{"formula": "Tl3VSe4 (thallium vanadium selenide)", "sg": "I-43m, #217", "xc": "r2SCAN meta-GGA", "volume [Å³ per atom]": 29.9}
{"formula": "zinc-blende beryllium selenide", "xc": "GGA-PBEsol", "volume [Å³ per atom]": 16.9}
{"formula": "La-In compound LaIn2", "sg": "P6_3/mmc, #194", "xc": "GGA-PBEsol", "volume [Å³ per atom]": 27.1}
{"formula": "CrB-type niobium monoboride", "case": "-0.5% uniaxial strain along [010]", "xc": "SevenNet-0 (machine-learned potential)", "volume [Å³ per atom]": 11.5, "observed": "unstrained NbB (Cmcm): volume = 11.39 Å³/atom (diffraction)"}
{"formula": "Cr-Sn compound Cr3Sn", "sg": "Pm-3n, #223", "xc": "DFT-LDA", "volume [Å³ per atom]": 12.9}
{"formula": "α-copper gallium oxide", "case": "+2.4% uniaxial strain along [0001]", "xc": "PET-OMat-S+D3(BJ) (machine-learned potential)", "volume [Å³ per atom]": 11.2, "observed": "unstrained CuGaO2 (R-3m): volume = 11.32 Å³/atom (diffraction)"}
{"formula": "hexagonal close-packed rubidium", "xc": "r2SCAN meta-GGA", "volume [Å³ per atom]": 95.5, "observed": "Rb (Im-3m): volume = 88.37 Å³/atom (77 K, diffraction)"}
{"formula": "La-Sn-Pb compound LaSn2Pb", "sg": "P4/mmm, #123", "xc": "PET-OMAD-S (machine-learned potential)", "volume [Å³ per atom]": 27.6}